Calculated properties

formula; space group; system; experiment; functional; remark; volume [Å³ per atom]
RbFeF6; No. 166; parallel (FM) spin order; -; WC; -; 16.0
GaAlN2; No. 8; -1.6% (001) biaxial strain; -; r2SCAN meta-GGA; -; 10.7
Ir2CuAl4; R-3m; -; -; GGA-PBEsol; -; 14.6
Y6AsBi3Sb2; No. 5; uniaxial strain ε = +1.5% along [100]; -; PET-OMAD-S (machine-learned potential); -; 28.7
HfCr2AlC2; P63/mmc; -; -; r²SCAN+rVV10; -; 12.2
Pd3Zn2In; No. 123; uniaxial strain ε = -3.6% along [100]; -; GGA-PBEsol; -; 14.8
Ti3Mo2C2N3; R3m; -; -; GGA-PBEsol; -; 9.7
B-type Sc2O3; -; at 3 GPa; Sc2O3 (Ia-3) at ambient pressure: volume = 11.92 Å³/atom (diffraction); r²SCAN+D3(BJ); -; 10.8
Y2ZnIn; No. 225; -; -; r2SCAN meta-GGA; -; 24.7
Ba3In2As2P2; No. 8; -1.5% (001) biaxial strain; -; SOGGA; -; 28.2
F; No. 166; -; -; DFT-LDA; -; 11.0
MoC; No. 194; -; -; HSE12s+SOC; -; 10.2
C4HN5; No. 14; +0.8% (010) biaxial strain; unstrained C4HN5 (P21/c): volume = 12.72 Å³/atom (200 K, diffraction); PET-MAD-S 1.6+D3(BJ) (machine-learned potential); -; 12.7
CuAg2VS3Se; No. 8; -; -; vdW-DF3-opt2; -; 23.7
Zr4P; No. 221; -; -; r2SCAN meta-GGA; -; 23.7
TiFeNiGa; F-43m; -; -; r2SCAN meta-GGA; not the ground state; 12.4
SeO2Br2; No. 123; -; -; mBEEF; -; 22.0
FeCl2; No. 166; -; volume = 21.91 Å³/atom (diffraction); optB88-vdW; -; 21.0
Zr2NbSb; P4/mmm; -; -; rSCAN; -; 21.1
Cd5SSeTe3; No. 8; -; -; r2SCAN meta-GGA; -; 31.7
C12H8AgN5O3; No. 5; at 1.5 GPa; C12H8AgN5O3 (C2) at ambient pressure: volume = 11.46 Å³/atom (293 K, diffraction); r²SCAN+rVV10; -; 9.8
β-V2O5; No. 11; +2% (001) biaxial strain; unstrained V2O5 (Pmmn): volume = 12.80 Å³/atom (292 K, diffraction); PET-OMAD-S+D3(BJ) (machine-learned potential); -; 11.2
CrAl; No. 227; -1.5% (110) biaxial strain; -; rMS-RPBEl; -; 13.4
HgCr2O4; No. 141; -1% (100) biaxial strain; unstrained HgCr2O4 (Fd-3m): volume = 11.53 Å³/atom (293 K, diffraction); GGA-PBEsol; -; 11.4
Ga4C2SSe; No. 82; -; -; GGA-PBEsol; -; 16.7
B2 PdAl; No. 221; uniaxial strain ε = +0.5% along [111]; -; HSE06 hybrid DFT; -; 14.2
Rb2MgCdF6; No. 225; -; -; GGA-PBEsol; -; 15.1
chalcopyrite AgInS2; -; +0.75% (001) biaxial strain; unstrained AgInS2 (I-42d): volume = 24.16 Å³/atom (diffraction); HSE06 hybrid DFT; -; 24.9
MgIn2SnN4; No. 25; -; -; TM; -; 14.1
Fr2KI3; No. 164; P3m1 ordering, 17% unlike pairs; -; PET-MAD-S 1.6+D3(BJ) (machine-learned potential); -; 53.8
B3AlSb3As; No. 25; -; -; r²SCAN+rVV10; -; 19.4
Ta4Rh5P5; I-4; at 4 GPa; -; HSE06 hybrid DFT; -; 16.7